First-principles data

Task: estimate the HSE result for Sr8InBi5 (I-4).
Answer: calculated energy band gap 0.00 eV

Task: estimate the r²SCAN result for tetragonal LaAuZnGa2 (I-4m2).
Answer: La-5d N(E_F) per eV per La atom 0.63, La-4f N(E_F) per eV per La atom 0.083, Au-5d N(E_F) per eV per Au atom 0.085, Zn-3d N(E_F) per eV per Zn atom 0.011, Ga-4s N(E_F) per eV per Ga atom 0.041 and Ga-4p N(E_F) per eV per Ga atom 0.31

Q: What does r²SCAN give for monoclinic Na3Sc2SbS6 (C2/m)?
A: The mean Bader basin volume V_Bader of Na is 9.2 Å^3, the mean Bader basin volume V_Bader of Sc is 10.3 Å^3, the mean Bader basin volume V_Bader of Sb is 19.1 Å^3 and the mean Bader basin volume V_Bader of S is 30.8 Å^3.

Q: What does r²SCAN give for ZrVW (Imma)?
A: The V_zz(Zr) is -2.07 ×10²¹ V/m², the quadrupole asymmetry parameter for zirconium is 0.97, the abs(C_Q) for Zr is 8.81 MHz, the highest nuclear quadrupole resonance frequency of zirconium is 2.34 MHz, the V_zz(V) is -2.31 ×10²¹ V/m² and the quadrupole asymmetry parameter for vanadium is 0.10.

Task: estimate the r²SCAN result for Pd3TlH (Pm-3m).
Answer: elastic constant C11 195 GPa, elastic constant C12 129 GPa and elastic constant C44 67.8 GPa

Q: What does r²SCAN give for tetragonal Y2MgZn4Ga3 (P-4m2)?
A: The minimum Zn–Ga interatomic distance is 2.39 Å, the minimum Mg–Zn interatomic distance is 2.60 Å and the minimum Y–Ga interatomic distance is 3.12 Å.

Q: What does r²SCAN give for MnFe4Pd15 (P4/mmm)?
A: The Mn magnetic moment is 4.14 μB.

Q: What does r²SCAN give for hexagonal Ni2Al5 (P63/mmc)?
A: The per-atom electron population of the occupied Ni(3d) states is 8.9, the normalized first moment of the occupied Ni 3d projected density of states about E_F is -2.93 eV, the per-atom electron population of the occupied Al(3p) states is 2.2 and the normalized first moment of the occupied Al 3p projected density of states about E_F is -4.60 eV.

Task: estimate the r2SCAN+rVV10 result for orthorhombic ScTe2 (Immm).
Answer: Sc-3d N(E_F) per eV per Sc atom 0.21, Te-5s N(E_F) per eV per Te atom 0.009 and Te-5p N(E_F) per eV per Te atom 0.30

Q: What does r²SCAN give for orthorhombic Ca6MgZn2 (Immm)?
A: The volume per atom is 32.9 Å³ per atom.

Q: What does r2SCAN+rVV10 give for orthorhombic BaSrMgAsP (Cmc21)?
A: The hole effective mass along [100] is 0.32 m_0, the c-axis hole effective mass is 1.8 m_0 and the hole effective mass along [010] is 2.0 m_0.

Task: estimate the r²SCAN result for Zr4InGaC2 (P-6m2) (remark: metallic, and in good metals electrons carry most of the heat).
Answer: B/G ratio 1.44, speed of longitudinal sound waves 6.14 km/s, transverse wave speed c_T 3.69 km/s, Debye velocity 4.08 km/s, Debye temperature θ_D 466 K and lower limit of lattice thermal conductivity 1.1 W/m-K

Task: estimate the r2SCAN+U+rVV10 result for monoclinic Cs3InV2Cl9 (C2/m).
Answer: formation energy -1.79 eV per atom

Task: estimate the r²SCAN result for NaBi5Ta4O18 (Cm).
Answer: Bader partial charge averaged over Na sites 0.89 e, Bader partial charge averaged over Bi sites 1.99 e, Bader partial charge averaged over Ta sites 3.02 e and Bader partial charge averaged over O sites -1.27 e

Task: estimate the r²SCAN result for tetragonal LaMgPd6 (P4/mmm).
Answer: volume per atom 16.9 Å³ per atom

Task: estimate the r²SCAN result for hexagonal SrAgAs (P63/mmc).
Answer: B/G ratio 1.58, speed of longitudinal sound waves 4.12 km/s, transverse wave speed c_T 2.41 km/s, Debye velocity 2.68 km/s, Debye temperature θ_D 273 K and lower limit of lattice thermal conductivity 0.58 W/m-K
Measurements on it find a Debye temperature of 220 K (single crystal, calorimetric, low-temperature Cp/T fit with T^3 and T^5 terms).

Task: estimate the r2SCAN+rVV10 result for rhombohedral KAg2BiCl6 (R3).
Answer: Bader partial charge averaged over K sites 0.87 e, Bader partial charge averaged over Ag sites 0.62 e, Bader partial charge averaged over Bi sites 1.76 e and Bader partial charge averaged over Cl sites -0.64 e

Task: estimate the HSE result for orthorhombic CaNiMoO(PO4)2 (Pnma).
Answer: calculated energy band gap 2.10 eV

Q: What does r²SCAN give for trigonal ZrNb3Co8 (P3m1)?
A: The Bader partial charge averaged over Zr sites is 1.47 e, the Bader partial charge averaged over Nb sites is 0.87 e and the Bader partial charge averaged over Co sites is -0.51 e.

Task: estimate the HSE result for rhombohedral Gd2NiRu3 (R-3m).
Answer: calculated energy band gap 0.00 eV

Task: estimate the r2SCAN+rVV10 result for Rb4ICl3 (I4/mmm).
Answer: minimum Rb–Cl interatomic distance 3.18 Å and minimum Rb–I interatomic distance 3.40 Å

Q: What does r²SCAN give for tetragonal Ca2Zn3Ga4Ge (P-4m2)?
A: The V_zz(Ca) is 1.12 ×10²¹ V/m², the quadrupole asymmetry parameter for calcium is 0.66, the abs(C_Q) for Ca is 1.10 MHz, the highest nuclear quadrupole resonance frequency of calcium is 0.225 MHz, the V_zz(Ge) is -5.89 ×10²¹ V/m² and the quadrupole asymmetry parameter for germanium is 0.00.

Q: What does r²SCAN give for tetragonal CrFe2Ni (I4/mmm)?
A: The formation energy is 0.03 eV per atom.

Q: What does r2SCAN shifted to the HSE06 gap give for hexagonal LiTlSeO4 (P63)?
A: The RI at 589 nm (polarization ⊥ c) is 1.81 and the refractive index n in the crystallographic c direction at λ = 589 nm is 1.82.